Computed values

SevenNet-l3i5 (machine-learned potential) gives orthorhombic-I ZrO2 in Pbca an atomic volume of 12.2 Å3/atom. Measurements on ZrO2 (P21/c) find a volume of 11.88 Å³/atom (diffraction).
PBEsol predicts that zinc-blende AlP in F-43m has an atomic volume of 20.4 Å3/atom.
WC predicts that RuMnCoSi in F-43m has an atomic volume of 11.8 Å3/atom.
r2SCAN predicts that Sn2TiGeS4Se4 in C2 has an atomic volume of 28.6 Å3/atom.